First-principles data

CdBe4Se5 (space group I-4m2) by MACE-MPA-0+D3(BJ) (machine-learned potential) → volume per atom 18.9 Å3/atom
delta-GaSe (space group P63mc) by DFT-LDA → volume per atom 23.8 Å3/atom; vs experimental value: volume 24.41 Å³/atom (diffraction)
TiNb2C3 (space group Immm) by SevenNet-0 (machine-learned potential) → volume per atom 11.0 Å3/atom
TiPtSiGe (space group Pmn2_1) by DFT (PBE) → volume per atom 16.3 Å3/atom
In4AsP3 (space group Cm) by DFT (PBE) → volume per atom 27.0 Å3/atom
HfZrCu2Si4 (space group P4mm) by DFT (PBEsol) → volume per atom 15.0 Å3/atom
rocksalt ScN by DFT-LDA → volume per atom 10.9 Å3/atom; vs experimental value: volume 11.46 Å³/atom (diffraction)
Hf3ZrN4 (space group C2/m) by r2SCAN meta-GGA → volume per atom 11.6 Å3/atom
Co2Pd (space group I4/mmm) by MEAM (force field) → volume per atom 12.3 Å3/atom
CuPt-ordered InGaSb2 by DFT (PBEsol) → volume per atom 31.6 Å3/atom
PtCoCu2Al4 (space group Pmm2) by MACE-MPA-0 (machine-learned potential) (remark: doubtful: it relaxed to a cell whose proportions differ from the given one's by over 8%) → volume per atom 13.1 Å3/atom
Al3AsSb2 (space group P3m1) by DFT (PBE) → volume per atom 28.0 Å3/atom
gamma-TiCu (space group P4/nmm) by SevenNet-0 (machine-learned potential) → volume per atom 14.4 Å3/atom; vs experimental value: volume 14.22 Å³/atom (diffraction)
TiTaO4 (space group I-4m2) by DFT (PBE) → volume per atom 12.7 Å3/atom
WSiC2 (space group R3m) by DFT (PBE) → volume per atom 11.8 Å3/atom
MoN (space group P63/mmc) by DFT (PBEsol) → volume per atom 9.8 Å3/atom; vs experimental value: MoN (P63mc): volume 10.01 Å³/atom (diffraction)
Hf3ZrW2N6 (space group R3) by r2SCAN meta-GGA → volume per atom 11.3 Å3/atom
Ge2SnN4 (space group R3m) by DFT-LDA → volume per atom 10.7 Å3/atom
FeSi-type RhGe by PET-OMat-S (machine-learned potential) → volume per atom 14.9 Å3/atom; vs experimental value: RhGe (Pnma): volume 15.01 Å³/atom (diffraction)
AgInCuSn (space group Pmn21) by SevenNet-l3i5 (machine-learned potential) → volume per atom 21.0 Å3/atom
galena (PbS) (space group Fm-3m) by DFT (PBEsol) → volume per atom 26.4 Å3/atom; vs experimental value: volume 25.86 Å³/atom (120 K, diffraction)
HfZrN2 (space group P4/mmm) by SevenNet-0 (machine-learned potential) → volume per atom 12.0 Å3/atom
TaCo2Ag (space group P4/mmm) by PET-OMat-S (machine-learned potential) → volume per atom 13.7 Å3/atom
W (space group Im-3m) by MACE-MPA-0 (machine-learned potential) → volume per atom 16.0 Å3/atom; vs experimental value: volume 15.85 Å³/atom (298 K, diffraction)
MgSiN2 (space group P3m1) by DFT (PBEsol) → volume per atom 10.9 Å3/atom
Cs3Rb5O4 (space group Cm) by DFT-LDA → volume per atom 28.4 Å3/atom
Be2TeSe (space group Cm) by GFN1-xTB (tight binding) → volume per atom 19.2 Å3/atom
NbMoS3 (space group P2_1/m) by GFN1-xTB (tight binding) → volume per atom 17.2 Å3/atom
alpha-ZrSi (space group Pnma) by MACE-MPA-0 (machine-learned potential) → volume per atom 17.6 Å3/atom; vs experimental value: volume 17.41 Å³/atom (diffraction)
LuReNiAl (space group F-43m) by DFT (PBE) → volume per atom 16.0 Å3/atom
Ta2O5 (space group Pmmn) by PET-OMAD-S (machine-learned potential) (remark: doubtful) → volume per atom 13.8 Å3/atom; vs experimental value: Ta2O5 (Pmmm): volume 12.73 Å³/atom (diffraction)
Mg5Al2Zn (space group Amm2) by DFT (PBE) → volume per atom 19.9 Å3/atom